formula; space group; method; electrical resistivity at 300 K [uOhm cm]; experiment
L12 Rh3Ta; -; PBEsol + SOC; 8.5; -
BiAg3Se4; #121; PBEsol + SOC; 120.0; -
WN; Pm-3m; PBEsol + SOC; 18.0; -
GaCu2Ba; #166; r²SCAN; 22.0; -
IrFe8; #139; PBEsol; 11.0; -
NbAs; #187; r²SCAN; 26.0; NbAs (I41md): resistivity = 35 μΩ cm (single crystal, 300 K, electrical transport)
PdLaSi; #109; r²SCAN; 82.0; -
La3As2Te; #164; PBEsol + SOC; 24.0; -
Zr2GeSiTe2; #115; r²SCAN; 19.0; -
Rh3Y2La2; #199; r²SCAN; 130.0; -
Ta2HfC3; #71; PBEsol + SOC; 16.0; -
In3Au3Sr; #59; PBEsol + SOC; 25.0; -
IrTe2; #12; PBEsol + SOC; 31.0; resistivity = 120 μΩ cm (polycrystal, 300 K, PPMS resistivity)
AlB2-type MgB2; -; r²SCAN; 6.4; resistivity = 8 μΩ cm (AlB2 type, 273 K)
bcc Fe; -; PBEsol; 5.9; resistivity = 10 μΩ cm (bcc, 273 K)
AgMn2Ti3; #123; r²SCAN; 29.0; -
In3Au2RhMg3; #189; r²SCAN; 14.0; -
Ti2Si; #140; r²SCAN; 26.0; -
Hf2C; #227; r²SCAN; 30.0; -
PdSrGe3; #107; r²SCAN; 21.0; -
Mn2WB4; #71; PBEsol; 12.0; -
Ni3Sn-type Al3La; -; r²SCAN; 25.0; -
Hf6NiSb2; P-62m; r²SCAN; 45.0; -
tetragonal ZrH2; -; r²SCAN; 15.0; -
GaAuBa; #198; PBEsol + SOC; 84.0; -
Pt3Ca2Si; #166; PBEsol + SOC; 28.0; -
Ga6IrSr; #123; PBEsol + SOC; 25.0; -
NiNbB; #63; r²SCAN; 28.0; -
Mn2NbTa; #123; r²SCAN; 5.1; -
fcc Co; -; PBEsol; 2.1; resistivity = 4.7 μΩ cm (A1, 273 K)
GdRh3B2; P6/mmm; PBEsol; 33.0; -
Zn6Mg6Sr; #71; r²SCAN; 13.0; -